We ran r²SCAN on trigonal Al2MgCGe (P3m1) (-1.2% uniaxial strain along [0001]) and found that its V/N is 15.2 A^3/atom.
When triclinic NbLi4KO5 (P-1) (-1.5% biaxial strain in the (001) plane) is calculated with GGA-PBEsol, the V/N is 10.6 A^3/atom.
We ran GGA-PBEsol on W2GeSi3 (P2/m) and found that its V/N is 13.8 A^3/atom.
We ran SevenNet-0 (machine-learned potential) on tetragonal NbTiSr2O6 (P4/mmm) and found that its V/N is 13.0 A^3/atom.
We ran SevenNet-0 (machine-learned potential) on trigonal AlGdO3 (P3m1) and found that its V/N is 12.8 A^3/atom. As measured, AlGdO3 (Pnma) has a volume of 10.38 Å³/atom (295 K, diffraction).
We ran r²SCAN on orthorhombic Ta2AsP (Imm2) and found that its V/N is 16.6 A^3/atom.
We ran PET-OMat-S (machine-learned potential) on trigonal HgMn3STe3 (P3m1) and found that its V/N is 30.6 A^3/atom.
We ran GGA-PBE on tetragonal Ni6CoMn (P4/mmm) and found that its V/N is 11.2 A^3/atom.
When cubic Pd (Fm-3m) (-3% biaxial strain in the (110) plane) is calculated with PET-OMAD-S (machine-learned potential), the V/N is 14.3 A^3/atom. Measurements on unstrained Pd (Fm-3m) find a volume of 14.75 Å³/atom (diffraction).
We ran MACE-MPA-0 (machine-learned potential) on rhombohedral Zn5MgO6 (R3) (+2% biaxial strain in the (0001) plane) and found that its V/N is 12.6 A^3/atom.
We ran GGA-PBEsol on tetragonal Co2GdKO6 (P4/mmm) and found that its V/N is 10.5 A^3/atom.
We ran PBEsol+D3 on 2H-AlCuO2 and found that its V/N is 9.8 A^3/atom. As measured, AlCuO2 (P63/mmc) has a volume of 9.99 Å³/atom (diffraction).
We ran PET-OMat-S (machine-learned potential) on trigonal ZnCuO2 (P3m1) (at 12 GPa) and found that its V/N is 11.2 A^3/atom.
We ran r2SCAN+rVV10 on tetragonal Fe2MgSr3O6 (P4/mmm) and found that its V/N is 13.5 A^3/atom.
When tetragonal Ni2PdPt (I4/mmm) is calculated with SevenNet-0 (machine-learned potential), the V/N is 13.3 A^3/atom.
When double perovskite NbInBa2O6 is calculated with GGA-PBEsol, the V/N is 14.1 A^3/atom.
When rock-salt TiN (Fm-3m) is calculated with GGA-PBE, the V/N is 9.6 A^3/atom. When it is measured, the volume is 9.51 Å³/atom (diffraction).
We ran PET-OMAD-S (machine-learned potential) on tetragonal Ni2ScSi2 (I4/mmm) and found that its V/N is 13.6 A^3/atom.
We ran DFT-LDA on trigonal GaIn2AsSb2 (P3m1) (at 6 GPa) and found that its V/N is 27.1 A^3/atom.
We ran rev-vdW-DF2 on zinc-blende GaN (F-43m) and found that its V/N is 11.6 A^3/atom. In the lab, GaN (P63mc) shows a volume of 11.52 Å³/atom (diffraction).
When polar orthorhombic ZrO2 (-0.5% biaxial strain in the (001) plane) is calculated with GGA-PBEsol, the V/N is 11.2 A^3/atom. As measured, unstrained ZrO2 (Pca21) has a volume of 11.28 Å³/atom (diffraction).
We ran GGA-PBE on CuBiTeSe (Pmc21) and found that its V/N is 29.3 A^3/atom.
We ran GGA-PBE on Co4Ni4Si3Ge (Pm) and found that its V/N is 11.1 A^3/atom.
When monoclinic AgLiF2 (Cm) (-2.4% uniaxial strain along [100]) is calculated with PET-MAD-S 1.6 (machine-learned potential), the V/N is 11.6 A^3/atom.
When monoclinic Ta2LaLuO8 (P2) is calculated with GGA-PBE, the V/N is 13.2 A^3/atom.
When tetragonal K2BrI (P4/mmm) is calculated with PET-MAD-S 1.6+D3(BJ) (machine-learned potential), the V/N is 34.4 A^3/atom.
We ran PBE+U on trigonal Cs2Sb2Ni2O7 (P-3m1) and found that its V/N is 21.1 A^3/atom.
We ran PET-OMat-S (machine-learned potential) on Ge (Fm-3m) and found that its V/N is 19.3 A^3/atom. In the lab, Ge (Fd-3m) shows a volume of 22.64 Å³/atom (298 K, diffraction).
When HfTiZr2O8 (P-1) (-3% biaxial strain in the (001) plane) is calculated with MACE-MPA-0 (machine-learned potential), the V/N is 12.1 A^3/atom.
We ran GGA-PBEsol on stannite Cu2CdGeSe4 (I-42m) (-1.2% biaxial strain in the (001) plane) and found that its V/N is 22.5 A^3/atom.
When monoclinic ZrMg4GeO8 (C2/m) is calculated with GGA-PBE, the V/N is 11.7 A^3/atom.
We ran r²SCAN on greenockite (CdS) and found that its V/N is 25.5 A^3/atom. When it is measured, the volume is 25.12 Å³/atom (diffraction).